Calculated properties

orthorhombic Zn₂GaO₂N (Cmc2₁, #36), point defect V_Ga, reservoirs: phases into which the host would decompose | r2SCAN with HSE06 band edges | energy of formation for net charge +3 with the electron chemical potential at the VBM: 2.60 eV
hexagonal Ti₃CoAl₃Ge₂ (P6̄2m, #189) | r2SCAN + SOC | orbital moment μ_L of Co for spins parallel to the c axis: 0.026 μB
orthorhombic barium disilicate (BaSi₂O₅) (Pnma, #62), point defect Al_Si | HSE06 hybrid DFT (remark: further charges may be stable) | ε(+1/0) − E_v: 0.35 eV | E_c − ε(+1/0): 6.26 eV
tetragonal Ti₅PdPt₂ (P4̄m2, #115) | r2SCAN meta-GGA | principal EFG component V_zz at the Pt site: 11.9 ×10²¹ V/m² | η of the EFG at Pt: 0.70
monoclinic Ti₂Pd₃Al (P2/m, #10) | r2SCAN meta-GGA | density of states at the Fermi level: 0.50 per eV per atom
monoclinic MgTiSiO₅ (Cc, #9), electron transport | HSE06 + SOC | S at carrier concentration 1e+18 cm⁻³ and T = 600 K: -776 μV K⁻¹ | S at carrier concentration 1e+19 cm⁻³ and T = 600 K: -578 μV K⁻¹ | S at carrier concentration 1e+20 cm⁻³ and T = 600 K: -381 μV K⁻¹ | S at carrier concentration 1e+21 cm⁻³ and T = 600 K: -190 μV K⁻¹
monoclinic V₂Cr₂C₃ (C2/m, #12) | r2SCAN meta-GGA | Θ_CW: -301 K
hexagonal Zr₃NiPtAuZn₃ (P6̄, #174) | r2SCAN meta-GGA | Au quadrupolar coupling constant C_Q (absolute value): 232 MHz | position of the highest-frequency peak in the gold NQR spectrum: 116 MHz
tetragonal BaCuSeF (P4/nmm, #129) | GW (G0W0 from r2SCAN) | calculated energy gap: 2.91 eV; vs experiment: optical gap 3.0 eV (at about 300 K)
monoclinic Ba₄RhAu (C2/c, #15), gold-197 Mössbauer spectra | r2SCAN+rVV10 | gold quadrupole splitting Δ: 0.82 mm/s | principal EFG component V_zz at the Au site: 7.54 ×10²¹ V/m² | η of the EFG at Au: 0.38
cubic PbSe(100) on hexagonal LiO(101̄2) | r2SCAN+rVV10 with HSE06 band edges (remark: this method missed its lab check) | conduction band lineup (PbSe measured from LiO): -2.05 eV
TaN/AlP(001) metal-semiconductor junction | r2SCAN meta-GGA | interfacial energy: 0.17 J/m2
tetragonal Cu₂MgSnTe₄ (I4̄, #82) | GW (G0W0 from HSE06) | calculated energy gap: 0.99 eV
rhombohedral ordered Ba₁.₅Sr₀.₅ZnWO₆ (R3m, #160), for T = 300 K | r2SCAN meta-GGA | intragrain lattice thermal conductivity along a for a grain size of 100 nm: 1.8 W/(m K) | intragrain lattice thermal conductivity along b for a grain size of 100 nm: 1.8 W/(m K) | lattice thermal conductivity κ_L of an individual 100 nm crystallite along the c axis: 1.8 W/(m K)
Sr3Mn2NbO9 (P-3m1) | r2SCAN+U shifted to the HSE06 gap | direct optical absorption coefficient α at λ = 589 nm: 28 per μm
MoNiAsO (Pmmn) | r2SCAN meta-GGA | total magnetic moment per atom: 0.00 Bohr magnetons per atom
rhombohedral lanthanum aluminate (R3̄c, #167), Mg_Al-Ca_La | HSE06 hybrid DFT (remark: the host may rearrange around Ca_La–Mg_Al(+2); the host may rearrange around Ca_La–Mg_Al(+1); a level of Ca_La–Mg_Al may be missing) | ε(+2/+1) − E_v: 0.16 eV | E_c − ε(+2/+1): 5.30 eV
MgMn5O8 (I-4m2) | r2SCAN meta-GGA | Θ_CW: -346 K
triclinic manganese(IV) sulfate (Mn(SO₄)₂) (P1̄, #2) | r2SCAN+U+rVV10 | 45 component of the elastic stiffness tensor in Voigt notation: -2.8 GPa | 46 component of the elastic stiffness tensor in Voigt notation: 13.8 GPa | 56 component of the elastic stiffness tensor in Voigt notation: -12.6 GPa
monoclinic Cu₂CdGeSeS₃ (Cm, #8) | r2SCAN meta-GGA | rms displacement of S along the a axis at 298 K: 0.099 Å | rms vibrational amplitude of S in the b direction at 298 K: 0.099 Å | square root of the c-axis mean-square displacement (MSD) of S at 298 K: 0.096 Å
orthorhombic Fe₂Co₃Pt₃ (Pmmm, #47) | r2SCAN + SOC | magnetic anisotropy constant K: 4.21 MJ/m³ | magnetocrystalline anisotropy (MCA): 0.55 meV per magnetic atom | μ₀H_K: 7.2 T | magnetic hardness parameter √(K/(μ₀M_s²)): 1.56 | theoretical (BH)_max: 433 kJ/m³
β-gallium oxide (C2/m, #12), V_O-Hf_Ga | HSE06 hybrid DFT (remark: Hf_Ga–v_O(+3) is lower with its parts further apart) | magnetic moment (q = +3): 0 μB
monoclinic LiPbCu₂Cl₆ (C2, #5) | r2SCAN+U+rVV10 | E_f: -1.12 eV per atom
tetragonal CrPd₅Ag₂ (I4/mmm, #139) | r2SCAN + SOC | orbital moment μ_L of Cr for spins parallel to the c axis: 0.008 μB | μ_orb of Cr (spins ∥ [1 1̄ 0]): 0.015 μB
Y6Ge3S14 (P3) | HSE06 + SOC | σ_aa/τ at zero doping and T = 900 K: 2.5e-05 ×10¹⁸ per Ω m s | intrinsic c-axis conductivity per unit relaxation time (σ_c/τ) at T = 900 K: 0.00011 ×10¹⁸ per Ω m s
Ag2MnAlTe4 (I-4) | r2SCAN + SOC | magnetic anisotropy constant K: -0.89 MJ/m³ | magnetocrystalline anisotropy (MCA): -1.3 meV per magnetic atom
tetragonal KIrPtGe₂ (I4̄m2, #119) | r2SCAN meta-GGA | Ir quadrupolar coupling constant C_Q (absolute value): 252 MHz | position of the highest-frequency peak in the iridium NQR spectrum: 126 MHz | principal EFG component V_zz at the Pt site: 22.6 ×10²¹ V/m² | η of the EFG at Pt: 0.00
trigonal Sr₃Nb₂MoO₉ (P3̄m1, #164) | r2SCAN meta-GGA | magnetic ordering temperature in the mean-field approximation: 336 K | Θ_CW: 335 K
monoclinic Y(SeO₃)F (P2₁/m, #11), point defect O_F | r2SCAN with HSE06 band edges | ε(+1/0) − E_v: 0.52 eV | E_c − ε(+1/0): 4.98 eV | ε(0/-1) − E_v: 1.55 eV | E_c − ε(0/-1): 3.95 eV
cubic Mn₃AlC (Pm3̄m, #221) | r2SCAN + SOC | orbital moment μ_L of Mn for spins parallel to the c axis: 0.007 μB | orbital moment μ_L of Al for spins parallel to the c axis: -0.002 μB | orbital moment μ_L of C for spins parallel to the c axis: -0.003 μB | Mn orbital moment for magnetization along the a axis: 0.011 μB | Al orbital moment for magnetization along the a axis: -0.001 μB | C orbital moment for magnetization along the a axis: 0.000 μB
triclinic AuInSn (P1̄, #2), gold-197 Mössbauer spectra | r2SCAN meta-GGA | gold quadrupole splitting Δ: -0.69 mm/s | principal EFG component V_zz at the Au site: -6.18 ×10²¹ V/m² | η of the EFG at Au: 0.56
zinc-blende GaN (F-43m), Ga on N's site | HSE06 hybrid DFT (remark: further charges may be stable) | ε(+4/+2) − E_v: 1.10 eV | E_c − ε(+4/+2): 1.91 eV